When the ordered Sc0.5Al0.5N(0 1 0) surface (Pna21, orthorhombic) (slab thickness = 13.7 Å) is calculated with DFT (PBEsol), the computed band gap is 2.38 eV.

When a neutral missing oxygen atom (v(O)) in rutile SnO2 (P42/mnm, tetragonal) (24-site supercell, μ_Sn at the Sn-rich limit) is calculated with DFT (PBEsol), the formation enthalpy is 1.48 eV.

We ran WC on the (100) surface of GaPO4 (I-4) (7.4 Å film) (remark: doubtful: it includes the strain energy of another functional's geometry) and found that its surface energy per unit area is 0.86 J/m².

When ordered NiS0.5Se0.5 (P-6m2, hexagonal) is calculated with PET-OMat-S (machine-learned potential), the lowest zone-centre optic mode frequency (negative when imaginary) is 96.79 cm-1.

When the BiSc2N3(0 1 0) surface (Immm, orthorhombic) (slab thickness = 7.2 Å) is calculated with hybrid DFT (HSE06), the computed band gap is 0.94 eV.

We ran PBE0@PBE on a 2D form of ordered Sn0.5Ge0.5Se (Pmc21, orthorhombic) (3-layer-thick film) and found that its computed band gap is 1.64 eV.

We ran GLLB-SC on 3R-WS2 and found that its m_e* is 0.59 m_e.

When a 2D form of MoReS4 (Cm, monoclinic) (1 monolayer) is calculated with PBE+D3(BJ), the work function φ is 4.54 eV.

We ran DFT (PBEsol) on the zinc-blende SiC(1 1 0) surface (H-passivated thin film, t = 9.2 Å) and found that its electron affinity (EA) is 3.18 eV.

When gallium at the germanium position (Ga(Ge)) in ordered Ge1.5Si1.5N4 (R-3m, rhombohedral) (substitution level 1/6) is calculated with DFT (PBE), the energy of substitution is 0.85 eV.

We ran LDA+U on the Bi2NbVO8(1 0 0) surface (I-4m2, tetragonal) (slab thickness = 11.1 Å) (remark: doubtful: it includes the strain energy of another functional's geometry) and found that its surface energy per unit area is 0.53 J/m².

We ran DFT (PBE) on the FePtSi2(0 0 1) surface (P21, monoclinic) (slab thickness = 9.3 Å) (remark: doubtful: it includes the strain energy of another functional's geometry) and found that its surface energy per unit area is 1.53 J/m².

We ran DFT (PBE) on ordered In0.5Ga0.5As0.75Sb0.25 (Amm2, orthorhombic) and found that its incompressibility is 49 GPa.

We ran PBE+D3(BJ) on a sheet of HfSnS4 (C2/m) (2 layers) and found that its nearest-neighbor distance averaged over all atoms is 2.552 angstrom, its thickness between the outermost atoms is 8.784 angstrom and its mean interlayer distance is 5.841 angstrom.

We ran DFT-LDA on lead at the arsenic position (Pb(As)) (next to 6 Hf and 3 Ru) in ordered HfRuAs0.5P0.5 (P-6, hexagonal) (substitution level 1/6) and found that its lattice parameter a is 6.433 angstrom, its cell parameter along the c axis is 7.661 angstrom, its average of the 9 shortest interatomic distances from the doping site is 2.783 angstrom and its ΔV/V (per-atom volumes) is 1.751 %.

When AgAlSeTe (Cc, monoclinic) is calculated with DFT (PBE), the shortest nearest-neighbor distance is 2.440 angstrom.

We ran r2SCAN+rVV10 on a 2D form of CdCl2 (P-4m2, tetragonal) (1 monolayer) (remark: doubtful) and found that its m_h* (harmonic average over directions) is 1.618 m_e.

When CrSBr (Pmmn, orthorhombic) is calculated with rev-vdW-DF2, the lattice parameter a is 3.521 angstrom, the b-axis lattice constant is 4.708 angstrom, the cell parameter along the c axis is 7.978 angstrom, the ρ_calc is 4.117 g/cc, the nearest-neighbor distance averaged over all atoms is 2.422 angstrom and the mean interlayer distance is 7.978 angstrom. Measurements on CrSBr (Pmmn) find a = 3.511, b = 4.746, c = 7.916 Å (orthorhombic layered, 10 K, quoted from earlier measurement, on the paper's own axes) and a density of 4.099 g/cm³ (single crystal, 294 K, X-ray density, single-crystal X-ray diffraction).

When neutral indium on the antimony site (In(Sb)) in InSb-I (simulation box of 32 atoms) is calculated with DFT (PBEsol), the mean outward relaxation of the nearest neighbours around the defect is -0.035 angstrom and the largest host-atom relaxation distance is 0.035 angstrom.

When the CdSiAs2(11-20) surface (R3m, rhombohedral) (slab thickness = 8.2 Å) is calculated with MACE-MPA-0 (machine-learned potential), the surface energy per unit area is 0.22 J/m².

We ran DFT (PBE) on the Pb4SnSe5(1 0 0) surface (I4/mmm, tetragonal) (slab thickness = 4.3 Å) (remark: doubtful: it includes the strain energy of another functional's geometry) and found that its surface energy per unit area is 0.18 J/m².

When a neutral missing magnesium atom (v(Mg)) in MgCd2O3 (P-3m1, trigonal) (24-atom supercell, elemental reference states) is calculated with SevenNet-l3i5 (machine-learned potential), the formation enthalpy is 6.96 eV.

We ran DFT (PBEsol) on oxygen at the carbon position (O(C)) in HfNbCN (P-6m2, hexagonal) (substitution level 1/8) and found that its lattice parameter a is 3.086 angstrom, its cell parameter along the c axis is 10.84 angstrom, its average of the 6 shortest interatomic distances from the doping site is 2.267 angstrom and its ΔV/V (per-atom volumes) is -0.327 %.

We ran DFT (r2SCAN) on the chalcopyrite MgSiN2(1 1 0) surface (slab thickness = 9.8 Å) (remark: doubtful: it includes the strain energy of another functional's geometry) and found that its surface energy per unit area is 2.25 J/m².

We ran DFT (PBEsol) on the ScTaO4(1 1 0) surface (I41md, tetragonal) (slab thickness = 9.5 Å) and found that its electron affinity (EA) is 4.04 eV.

When Sb substituting for Se in MoVS3Se (P3m1) (1 in 4) is calculated with PBE+D3(BJ) (remark: doubtful), the net spin magnetization integrated over the cell is 2.098 μB.

We ran DFT (PBEsol) on a neutral S vacancy (next to 4 Zn) in MgZn2S3 (R3m) (24-atom cell) and found that its mean outward relaxation of the nearest neighbours around the defect is -0.184 angstrom and its largest host-atom relaxation distance is 0.643 angstrom.

When the Pt2AgCu3(0 1 0) surface (Amm2, orthorhombic) (slab thickness = 5.5 Å) is calculated with DFT (r2SCAN) (remark: doubtful), the DOS within ~0.2 eV of E_F is 0.525 states/eV per atom.

We ran DFT (r2SCAN) on the C49 HfSi2(0 0 1) surface (Cmcm, orthorhombic) (slab thickness = 5.5 Å) and found that its DOS within ~0.2 eV of E_F is 0.406 states/eV per atom.

When PtNi3Al4 (P4/mmm, tetragonal) is calculated with DFT (PBE), the lattice parameter a is 2.913 angstrom, the cell parameter along the c axis is 12.04 angstrom, the ρ_calc is 7.787 g/cc, the nearest-neighbor distance averaged over all atoms is 2.532 angstrom and the average distance from Ni to its 8 nearest neighbors is 2.512 angstrom.

When ordered Ga0.5Al0.5P0.25Sb0.75 (P-4m2, tetragonal) is calculated with DFT (PBEsol), the volume per atom is 26.7 A^3/atom.

We ran DFT (r2SCAN) on the rock-salt YbS(0 0 1) surface (slab thickness = 11.3 Å) and found that its surface energy per unit area is 0.67 J/m².